Compound & Symmetry & Case & measured & Theory & Elastic Debye temperature [K] \\
\hline
BaAuGa2 & Cmcm & - & - & HSE06 & 191.6 \\
IrNbSi & Pnma & - & - & PBEsol & 452.4 \\
Mg3S2Te & P63mc & - & - & PBEsol & 256.5 \\
SnFr$_{2}$H$_{6}$ & P$\bar{3}$m1 & - & - & r2SCAN & 165.3 \\
SnHfO$_{4}$ & Cmmm & - & - & r2SCAN & 517.9 \\
MoAg & Pm-3m & - & - & EAM (force field) & 363.4 \\
SiN & Pnnm & - & - & r2SCAN & 826.8 \\
V$_{3}$Ta$_{5}$N$_{8}$ & Amm2 & - & - & r2SCAN & 659.9 \\
Zr$_{2}$BN & Cmcm & - & - & r2SCAN & 618.5 \\
RaO & P63/mmc & - & - & PET-MAD-S 1.6 (machine-learned potential) & 160.7 \\
ScPtPd2 & P4/mmm & - & - & PBEsol & 346.4 \\
Ni$_{3}$Cr$_{5}$ & Cmmm & - & - & r2SCAN & 475.5 \\
PbNb$_{5}$ & Cmmm & - & - & r2SCAN & 295.9 \\
AlIn$_{5}$P$_{4}$Sb$_{2}$ & Pm & - & - & PET-OMAD-S (machine-learned potential) & 250.1 \\
Ni$_{3}$Co$_{3}$MoTa & Amm2 & - & - & HSE06 & 484.1 \\
SnNi$_{4}$Si$_{3}$ & Cmm2 & - & - & r2SCAN & 419.6 \\
Lu4AlSiNO8 & P21/c & - & - & PBEsol & 419.4 \\
AlGa$_{3}$Ta$_{4}$ & Pmm2 & - & - & r2SCAN & 334.0 \\
HfPbRb$_{2}$Se$_{4}$ & P2/m & using the K$_{2}$PbHfSe$_{4}$ cell parameters & - & PBEsol & 218.5 \\
L1₁-ordered CuPt & - & - & Debye temperature = 314 K (from the low-temperature heat capacity, on a sample with 50.44 at.% Pt) & PBEsol & 332.6 \\
orthorhombic perovskite VCaO$_{3}$ & - & - & Debye temperature = 368 K & r2SCAN & 766.0 \\
Be$_{2}$Mg$_{3}$Se$_{2}$Te$_{3}$ & Imm2 & - & - & PBEsol & 233.1 \\
BeRbSb & P6$_{3}$/mmc & - & - & r2SCAN & 259.9 \\
BaSn3S4 & Cmmm & - & - & r2SCAN & 261.9 \\
OsV$_{10}$ & C2/m & - & - & PBEsol & 377.5 \\
CdMg$_{3}$RbP$_{3}$ & Pmm2 & - & - & LDA & 293.1 \\
GaZn$_{2}$Ca & R$\bar{3}$m & using the CaCu$_{2}$Ga cell parameters & - & PBEsol & 289.7 \\
AuSr$_{2}$LiO$_{4}$ & P4/mmm & - & - & LDA & 400.3 \\
Cd$_{2}$BaCs$_{2}$Se$_{4}$ & C2/m & - & - & PBEsol & 155.9 \\
Pt$_{3}$Pd$_{3}$W$_{2}$ & C222 & - & - & PBEsol & 354.5 \\
SnSi$_{5}$C$_{6}$ & P$\bar{4}$m2 & - & - & r2SCAN & 953.9 \\
GaCoRuNb & F$\bar{4}$3m & - & - & PBEsol & 360.4 \\